Computed values

We ran r²SCAN on Pt₂Al (I4/mmm) and found that its formation energy per atom is -0.87 eV per atom. In experiments on Pt2Al (Pmma), the formation enthalpy is -264 kJ/mol (quoted from the de Boer 1988 and Pretorius 1991 compilations).

When Cu₂NiO₂ (C2/c) is calculated with r2SCAN+U, the formation energy per atom is -0.66 eV per atom.

When Hf₂Zr₂Al₃C₆ (P6₃/mmc) is calculated with r²SCAN, the formation energy per atom is -0.76 eV per atom.

When CuZn₄O₅ (I-4) is calculated with r2SCAN+U, the formation energy per atom is -1.46 eV per atom.

We ran rev-vdW-DF2 on HfGeTe₄ (P2₁/m) and found that its formation energy per atom is -0.43 eV per atom.

When YAl3Ge3 (R-3) is calculated with r²SCAN, the formation energy per atom is -0.35 eV per atom.

We ran r²SCAN on TlAuO2 (Imma) and found that its formation energy per atom is -0.46 eV per atom.

When TiNb₂ (Fd-3m) is calculated with r²SCAN, the formation energy per atom is 0.22 eV per atom.

We ran r2SCAN+rVV10 on magnesium telluride (P6₃/mmc) and found that its formation energy per atom is -1.00 eV per atom. In experiments on MgTe (wurtzite, P63mc), the formation enthalpy is -209.3 kJ/mol (298 K).

We ran r²SCAN on Li2BeF4 (Cmcm) and found that its formation energy per atom is -3.31 eV per atom. When Li2BeF4 (R-3) is measured, the formation enthalpy is -2273 kJ/mol (298 K, Kubaschewski's thermochemical tables).

When TaW2Si5 (P4/mmm) is calculated with r²SCAN, the formation energy per atom is -0.17 eV per atom.

We ran r2SCAN+rVV10 on ordered Mg₀.₅Zn₀.₅GeP₂ (I-4) and found that its formation energy per atom is -0.32 eV per atom.

We ran r²SCAN on HfWNi2B2 (Pmn21) and found that its formation energy per atom is -0.54 eV per atom.

We ran r2SCAN+rVV10 on Cu₂CdGeTe₃S (Cm) and found that its formation energy per atom is -0.26 eV per atom.

When VRu2Rh8Ir (Pmm2) is calculated with r²SCAN, the formation energy per atom is -0.14 eV per atom.

We ran HSE06+D3 on GaTeCl (Pnnm) and found that its formation energy per atom is -0.83 eV per atom.